How well do first-principles methods describe C10H9IO2S (P-1)?

Volume. Calculations give 11.14 Å³/atom with r2SCAN+rVV10. Measurements give 11.92 Å³/atom (298 K, diffraction).